r2SCAN+rVV10 gives CsScTe2 (I4/mcm) a magnetic moment per atom of 0.00 μB per atom. r2SCAN meta-GGA predicts that Ni13Pd4PtIn6N4 (P4/mmm, No. 123) has a magnetic moment per atom of 0.00 μB per atom. r2SCAN+rVV10 gives the copper interstitial in Sc2Te2Se (Fddd, No. 70) (remark: in a cell of 20 atoms, may include the filling of a band) a single-atom copper binding energy in the host of -0.76 eV. r2SCAN meta-GGA predicts that Gd3GaO6 (Cmc21, No. 36) has an average volume per atom of 13.9 Å^3/atom. Measurements on it find a volume of 13.89 Å³/atom (diffraction). r2SCAN meta-GGA predicts that VGeSi (P3212, No. 153) has an average volume per atom of 13.4 Å^3/atom. r2SCAN meta-GGA gives LaCu3Ti4O12 (Im-3, No. 204) a rigidity modulus of 114 GPa and a Young's modulus (Y) of 293 GPa. r2SCAN meta-GGA gives the (10-2) face of Al2O3 (P21/c, No. 14) an ionisation energy of 6.81 eV. r2SCAN meta-GGA predicts that RbF (P63/mmc, No. 194) has a calculated density of 3.18 g/cc, an energy relative to competing phases of 57 meV per atom and a cohesive energy per atom of 3.63 eV/atom. Experiment gives RbF (Fm-3m) a cohesive energy of 3.7 eV per atom (from formation heats). Experiment gives RbF (halite type, Fm-3m) a density of 3.86 g/cm³.